- Nb2CrZn (P4/mmm): PET-OMat-S (machine-learned potential) volume per atom 15.8 Å3/atom
- Na$_{2}$GeBr$_{4}$ (Cmmm): PET-OMat-S (machine-learned potential) volume per atom 31.0 Å3/atom
- GdHBr$_{2}$ (P6$_{3}$/mmc): r2SCAN+D3(BJ) volume per atom 22.6 Å3/atom
- Ge5SnN8 (R-3m): PET-MAD-S 1.6 (machine-learned potential) volume per atom 10.5 Å3/atom
- Y10ZnIn (I4/mmm): HISS volume per atom 31.6 Å3/atom
- Sn$_{2}$ScLiO$_{6}$ (R3), under uniaxial strain of +2.4% in the [0001] direction: DFT (PBEsol) volume per atom 11.6 Å3/atom
- LaAsS2 (Cm): DFT (PBEsol) volume per atom 29.1 Å3/atom
- niobium(IV) selenide (R-3m): HSE06+D3(BJ) volume per atom 20.4 Å3/atom; vs expt.: NbSe2 (P-6m2): volume = 22.24 Å³/atom (diffraction)
- TlRb$_{2}$CsCl$_{6}$ (R3): HSE06 hybrid DFT volume per atom 38.1 Å3/atom
- CoWVTi (Imm2): SevenNet-0 (machine-learned potential) volume per atom 13.9 Å3/atom
- Ti6CuSn2 (P-62m): r2SCAN meta-GGA volume per atom 17.7 Å3/atom
- Mg2SiTe3Se (Cm): SevenNet-0 (machine-learned potential) (remark: doubtful: it relaxed to a cell whose proportions differ from the given one's by over 8%) volume per atom 32.4 Å3/atom